- TaReTe4 (space group Pmmn): rev-vdW-DF2 calculated bandgap 0.57 eV
- MnBO3 (space group R-3c), on the lattice of YbBO3: HSEsol calculated bandgap 0.00 eV
- MnS2 (space group Fd-3m): HSE06 (remark: doubtful: the gap is so narrow that the bands may be crossed or inverted) calculated bandgap 0.13 eV [measured: MnS2 (Pa-3): band gap 2.0 eV (approximate value quoted from Zhou et al.)]
- Zr3Pt2S7Se3 (space group P3m1): LDA calculated bandgap 0.00 eV
- C10H7Cl2NO3S (space group P-1): DD-RSH-CAM calculated bandgap 5.55 eV
- Zr3TiO8 (space group P-43m), external pressure of 5 GPa: HSE06 calculated bandgap 5.27 eV
- ScSi2 (space group I41/amd): r2SCAN-L calculated bandgap 0.00 eV
- Ga2AlB2As5 (space group Cm), +0.5% isotropic strain within the (010) plane: HSE06 calculated bandgap 1.16 eV
- TiPdGe (space group P-6m2): r2SCAN calculated bandgap 0.00 eV
- FeCoMn4 (space group P21/m): HSE06 calculated bandgap 0.00 eV
- YHgPb (space group P63mc): HISS calculated bandgap 0.00 eV
- SnGe2C4Si (space group Aem2): TM calculated bandgap 1.25 eV